Crystal & Space group & Functional & Remark & Calculated E_g [eV] & measured \\
\hline
NaNbS₆ & Cc & hybrid DFT (HSE06) & - & 2.50 & - \\
Ti₃GeO₈ & Cmmm & HSEsol & - & 3.16 & - \\
pyrochlore Nd₂Pt₂O₇ & - & hybrid DFT (HSE06) & 4f levels left out & 2.70 & - \\
LuGa8V7O24 & P-3m1 & r2SCAN+U & - & 1.05 & - \\
Zn₁₂W₁₁SeO₄₈ & C2 & r2SCANh & - & 3.85 & - \\
Ba₂MnSe₃ & Pnma & hybrid DFT (HSE06) & - & 2.53 & - \\
Tl2ZnCl8 & C2/m & r2SCAN+rVV10 & - & 2.13 & - \\
Bi₁₅Sc₁₆TaS₄₈ & R3 & HSEsol & - & 0.85 & - \\
BiSb₃Te₆ & R3̄m & evGW0 & - & 0.58 & BiSb3Te6 (alloy, R-3m): band gap = 0.17 eV (FTIR absorption edge) \\
CsFe(SO4)2 & P-3 & r2SCAN+U & - & 2.60 & - \\
La15ScMo8O48 & Cm & hybrid DFT (HSE06) & - & 5.00 & - \\
Cd₂ZnSe₃ & Imm2 & an optimally tuned hybrid with spin-orbit coupling & - & 2.09 & Cd2ZnSe3 (alloy, P63mc): band gap = 1.99 eV (295 K, photoluminescence) \\
Li2Mn2C12O12·2H2O & P21/c & DFT (r2SCAN) & - & 2.55 & - \\
NdSBr & P21/c & r2SCAN+rVV10 & 4f levels left out & 2.93 & - \\
RbPbPS₄ & P2₁2₁2₁ & hybrid DFT (HSE06) & - & 3.27 & - \\
La₆MoO₁₂ & R3̄ & hybrid DFT (HSE06) & - & 3.92 & - \\